HSE06 gives Ag3InI6 (space group P21) a theoretical least direct gap of 2.44 eV and a theoretical band gap with spin-orbit coupling of 2.23 eV.

HSE06 gives orthorhombic LiInSe2 a theoretical least direct gap of 2.63 eV, a theoretical band gap with spin-orbit coupling of 2.50 eV, a density of 4.39 g/cm³ and an energy above competing phases of -83 meV/atom. Experimentally, LiInSe2 (Pna21) has a band gap of 2.83 eV (298 K), a band gap of 2.86 eV and a density of 4.47 g/cm³ (orthorhombic).

HSE06 gives Rb2TeCl4 (space group P4/mmm) a theoretical least direct gap of 2.34 eV.

HSE06 predicts that Zn3BeSe4 (space group P-43m) has a theoretical least direct gap of 3.04 eV.

HSE06 predicts that Cd2Sn2As3P (space group C2) has a theoretical least direct gap of 0.51 eV and a theoretical band gap with spin-orbit coupling of 0.44 eV.

HSE06 predicts that Sr2GeSiAs4 (space group I-4) has a theoretical least direct gap of 1.52 eV.

HSE06 gives α-AgSbS2 (space group C2/c) a theoretical least direct gap of 2.14 eV. In the lab, it shows a band gap of 1.7 eV (miargyrite).

HSE06 gives CaZnOS (space group P63mc) a theoretical least direct gap of 3.96 eV, a density of 3.65 g/cm³ and an energy above competing phases of 3 meV/atom. Measurements on it find a band gap of 3.7 eV (experimental value quoted from Sambrook et al. 2007) and a density of 3.66 g/cm³ (hexagonal, calculated from lattice parameters).

HSE06 predicts that LiSrAlF6 (space group P-31c) has a theoretical least direct gap of 9.79 eV and a theoretical band gap with spin-orbit coupling of 9.75 eV. Experimentally, it has an optical gap of 10.4 eV (optical absorption edge).

HSE06 gives BiScS3 (space group R3c) a theoretical least direct gap of 2.45 eV and a theoretical band gap with spin-orbit coupling of 1.63 eV.

HSE06 predicts that MgRh2S4 (space group Fd-3m) has a theoretical least direct gap of 2.25 eV and a theoretical band gap with spin-orbit coupling of 2.16 eV.

HSE06 gives ordered Ba0.5Ca0.5O (space group Pnma) a theoretical least direct gap of 4.27 eV and a theoretical band gap with spin-orbit coupling of 4.26 eV.

r2SCAN+U gives β-Fe2Mo3O12 a theoretical least direct gap of 2.95 eV.

HSE06 predicts that Ag2MgSiTe4 (space group I-4) has a theoretical least direct gap of 1.75 eV and a theoretical band gap with spin-orbit coupling of 1.53 eV.

r2SCANh predicts that AgGa(SO4)2 (space group C2/m) has a theoretical least direct gap of 4.84 eV, a density of 4.16 g/cm³ and an energy above competing phases of -2 meV/atom.

HSE06 predicts that Ag2MoO4 (space group Fd-3m) has a theoretical least direct gap of 3.59 eV and a theoretical band gap with spin-orbit coupling of 3.51 eV. Experimentally, it has an optical gap of 3.38 eV (the highest of five samples, the lowest being 3.30 eV, at an unstated temperature, by diffuse reflectance, on a powder).

HSE06 gives Cs2ZrAs2O8 (space group Pnma) a theoretical least direct gap of 5.65 eV.

HSE06 gives Mg2Mo3O8 (space group P63mc) a theoretical least direct gap of 3.04 eV and a density of 5.46 g/cm³.

HSE06 predicts that Ba2Hf3Nb4O18 (space group P21/c) has a theoretical least direct gap of 4.97 eV.

HSE06+D3 predicts that ordered MgTe0.75S0.25 (space group I-42m) has a theoretical least direct gap of 3.15 eV, a theoretical band gap with spin-orbit coupling of 2.93 eV, a density of 3.66 g/cm³ and an energy above competing phases of 98 meV/atom.

HSE06 predicts that Li4GeS4 (space group Pnma) has a theoretical least direct gap of 3.67 eV and a theoretical band gap with spin-orbit coupling of 3.60 eV. As measured, it has a band gap of 4.13 eV (orthorhombic).

HSE06+D3 predicts that SiAs4Se8 (space group F-43m) has a theoretical least direct gap of 1.80 eV, a theoretical band gap with spin-orbit coupling of 0.99 eV, a density of 5.14 g/cm³ and an energy above competing phases of 52 meV/atom.

HSE06 gives Zn4CrSn3P16O48 (space group P1) a theoretical least direct gap of 4.00 eV.

HSE06 gives La(CN2)F (space group Cmcm) a theoretical least direct gap of 3.94 eV and a theoretical band gap with spin-orbit coupling of 3.94 eV.